We ran DFT (LDA) on ordered W0.25Mo0.75S2 in No. 6 and found that its calculated energy gap is 0.72 eV.

Measurements on bulk CdS (P63mc) find a band gap of 2.4 eV (295 K). When the (11-20) face of wurtzite cadmium(II) sulfide in No. 186 (10.3 Å thick film) is calculated with DFT (r2SCAN), the calculated energy gap is 2.19 eV.

When the (110) face of thorite (thorium orthosilicate) (7.6 Å thick film) is calculated with r²SCAN+D3(BJ)-ATM, the calculated energy gap is 4.62 eV.

In experiments on bulk Ga2O3 (α, corundum, R-3c), the band gap is 5.1 eV. When the (0001) face of corundum-type gallia (4.5 Å thick film) is calculated with HSE06@PBE, the calculated energy gap is 4.12 eV.

Experimentally, In0.5Ga0.5N (alloy, wurtzite, P63mc) has a band gap of 1.75 eV (film, 295 K, optical absorption). We ran DFT-PBE on the (010) face of ordered In0.5Ga0.5N in No. 8 (6.8 Å thick film) and found that its calculated energy gap is 0.84 eV.

In the lab, bulk GeBiSbTe4 (trigonal, R-3m) shows a band gap of 0.2 eV. We ran HSE06@PBE on a sheet of GeBiSbTe4 in No. 6 (layer number N = 1) and found that its calculated energy gap is 0.71 eV.

When a (110) film of NiAg (about 8 Å thick, with gold in place of the outermost silver) is calculated with WC, the calculated energy gap is 0.00 eV.

We ran DFT-PBE on the (101) surface of RuNiSi4 in P4/mmm (9.5 Å film) and found that its calculated energy gap is 0.00 eV.

We ran DFT (LDA) on the (010) surface of ReCoP in Pnma (5.7 Å film) and found that its calculated energy gap is 0.00 eV.

When a sheet of ordered WS1.5Se0.5 in No. 10 (layer number N = 1) is calculated with PBE0@PBE, the calculated energy gap is 3.06 eV.

We ran AM05 on the (11-20) surface of HgZnS2 in R3m (4.0 Å film) and found that its calculated energy gap is 2.32 eV.

When Si3Ge9N16 in P1 is calculated with DFT (LDA), the calculated energy gap is 3.11 eV.

We ran DFT (LDA) on Mn9Ag2IrN3 in No. 164 and found that its calculated energy gap is 0.00 eV.

When a (110) film of ZnSe (about 10 Å thick, with O for the outermost Se) is calculated with HSE06@PBE, the calculated energy gap is 1.37 eV.

When In2AlBP4 in No. 8 is calculated with hybrid DFT (HSE06), the calculated energy gap is 1.05 eV.

We ran HSE06@PBE on the (110) face of ordered Mg0.5Cd0.5Te in No. 122 (6.9 Å thick film) and found that its calculated energy gap is 2.61 eV.

We ran LDA (VWN) on ordered Hf0.5Zr0.5STe in No. 6 and found that its calculated energy gap is 0.00 eV.

Measurements on SrS (Fm-3m) find a band gap of 4.3 eV (face-centred cubic). When rock-salt strontium sulphide in No. 225 is calculated with HSE06@PBE, the calculated energy gap is 3.47 eV.

When a sheet of BVCGe in No. 160 (layer number N = 1) is calculated with DFT (LDA), the calculated energy gap is 0.00 eV.

When the (110) face of MgHfN2 in No. 122 (5.1 Å thick film) is calculated with HSE06@PBE, the calculated energy gap is 2.24 eV.

We ran DFT-PBE on the (11-20) face of BiSb3 in No. 160 (4.4 Å thick film) and found that its calculated energy gap is 0.00 eV.

We ran DFT-PBE on Rh2Co3CuNi2 in No. 42 and found that its calculated energy gap is 0.00 eV.

Experiment gives NaF (Fm-3m) a band gap of 11.5 eV. When rock-salt NaF in Fm-3m is calculated with r²SCANh, the calculated energy gap is 7.98 eV.

We ran DFT-PBE on the (11-20) surface of Y2ScAlN4 in R-3m (4.9 Å film) and found that its calculated energy gap is 0.38 eV.